Calculations on AlB6N7 (space group R3, No. 146) with PBEsol yield a calculated minimum direct band gap of 3.874 eV.

Calculations on Cs3Rb2CuBiSb (space group R3m, No. 160) (external pressure of 6 GPa) with LDA yield a calculated minimum direct band gap of 1.179 eV.

With HSE06@PBE, we obtain for ordered Ta0.5Nb0.5N (space group Imm2, No. 44) (ε_biax = -3% in the (001) plane, all other strains zero) a calculated minimum direct band gap of 1.337 eV.

With mBJ, we obtain for LaSc3O6 (space group Imm2, No. 44) (+0.5% equibiaxial strain in (010)) a calculated minimum direct band gap of 4.352 eV.

Calculations on Mg2CdSn3O6 (space group Cm, No. 8) with MGGAC yield a calculated minimum direct band gap of 2.364 eV.

With HSE06, we obtain for In4SiS4 (space group Cc, No. 9) (under uniaxial strain of -2% in the [010] direction) a calculated minimum direct band gap of 0.946 eV.

With QSGW, we obtain for c-Hf3N4 a calculated minimum direct band gap of 2.057 eV. Measurements on it find a band gap of 1.8 eV (cubic (c-Hf3N4)).

With HSE06, we obtain for BiNbO4 (space group Cmc21, No. 36) (under uniaxial strain of +2% in the [010] direction) a calculated minimum direct band gap of 3.926 eV. Measurements on unstrained BiNbO4 (P-1) find a band gap of 3.36 eV (powder, diffuse reflectance).

With HSE06+D3, we obtain for C4H11NO2S (space group Pmn21, No. 31) a calculated minimum direct band gap of 8.095 eV and a directionally averaged hole effective mass (harmonic mean) of 1.468 m_0.

Calculations on SiO2 (space group I41/amd, No. 141) with HSE06 yield a calculated minimum direct band gap of 9.257 eV and an energy per atom referenced to the Pa-3 structure of -343.2 meV per atom. In the lab, SiO2 (P42/mnm) shows an optical gap of 8.75 eV (single crystal, 290 K, optical absorption threshold).

With revM11, we obtain for BTe (space group P-3m1, No. 164) (at the lattice parameters of BSe) (remark: doubtful: the step to a band edge, which was taken from another method's bands, may not hold here) a calculated minimum direct band gap of 7.674 eV.

Calculations on MgAlAsSe (space group R3m) with HISS yield a calculated minimum direct band gap of 3.140 eV.

With r²SCAN+rVV10, we obtain for triclinic Ag2Mo2O7 (ε_biax = +2% in the (100) plane, all other strains zero) a calculated minimum direct band gap of 1.890 eV. In the lab, unstrained Ag2Mo2O7 (P-1) shows a smallest direct gap of 2.71 eV (diffuse reflectance).

Calculations on ZrMoWO8 (space group Cm, No. 8) (under uniaxial strain of +0.75% in the [010] direction) with MS1 yield a calculated minimum direct band gap of 3.175 eV.

Calculations on C2H12F6N2Si (space group C2/c) with DD-RSH-CAM yield a calculated minimum direct band gap of 13.78 eV.

With DD-r²SCANH, we obtain for RbKC2O2 (space group Cmcm, No. 63) (under uniaxial strain of -3% in the [010] direction) a calculated minimum direct band gap of 5.233 eV.

With LDA, we obtain for P4SO6 (space group P21/c, No. 14) (external pressure of 1 GPa) a calculated minimum direct band gap of 3.194 eV.

Calculations on Al3In3P2As3Sb (space group Pmm2) with HSEsol yield a calculated minimum direct band gap of 1.208 eV.

Calculations on α-CO with r²SCAN50 yield a calculated minimum direct band gap of 11.56 eV.

With r2SCAN, we obtain for In3Ga3PSb5 (space group Pm, No. 6) (remark: doubtful: the gap is so narrow that the bands may be crossed or inverted) a calculated minimum direct band gap of 0.089 eV.

With PBEsol, we obtain for alpha-PbO2-type SnO2 (space group Pbcn) (-1.5% biaxial strain in the (100) plane) a calculated minimum direct band gap of 1.300 eV. In the lab, SnO2 (Pbcn) shows a band gap of 3.74 eV (film, optical transmission).

Calculations on ordered Ba0.8Ca0.2O (space group I4/m, No. 87) with r2SCAN yield a calculated minimum direct band gap of 2.564 eV.

Calculations on Cu2HgGeS2Te2 (space group Fmm2, No. 42) with HSE06 (remark: doubtful) yield a calculated minimum direct band gap of 0.584 eV.

With HISS, we obtain for CSe2 (space group Cmce, No. 64) a calculated minimum direct band gap of 3.500 eV and a directionally averaged hole effective mass (harmonic mean) of 0.998 m_0.

Calculations on Cd2HgSSe2 (space group Cmc21, No. 36) with SCAN0 yield a calculated minimum direct band gap of 1.986 eV.

Calculations on C8H4N2 (space group P21/c, No. 14) (external pressure of 1.5 GPa) with HSE06+D3 yield a calculated minimum direct band gap of 4.063 eV.

Calculations on MgCdSSe (space group R3m) (-0.75% uniaxial strain along [0001]) with HSE06 yield a calculated minimum direct band gap of 2.218 eV, a strain-induced change in total energy of 0.311 meV per atom and a tension-positive uniaxial stress of -0.513 GPa.

With HSE06+D3(BJ), we obtain for C16H22O8 (space group P-1, No. 2) (external pressure of 2 GPa) (remark: doubtful: the cell isn't fully relaxed) a calculated minimum direct band gap of 3.850 eV and a directionally averaged hole effective mass (harmonic mean) of 2.541 m_0.

Calculations on NaCa4Ta3O12 (space group Im-3m) with HSE06 yield a calculated minimum direct band gap of 4.704 eV.

Calculations on C40 CrSi2 (ε_biax = +1.5% in the (0001) plane, all other strains zero) with TASK yield a calculated minimum direct band gap of 0.776 eV. As measured, unstrained CrSi2 (P6222) has a smallest direct gap of 0.67 eV (optical absorption).

Calculations on Ag2SiO3 (space group P212121, No. 19) with r2SCAN yield a calculated minimum direct band gap of 0.996 eV.

Calculations on SrCF (space group C2/m, No. 12) with HSEsol yield a calculated minimum direct band gap of 5.099 eV.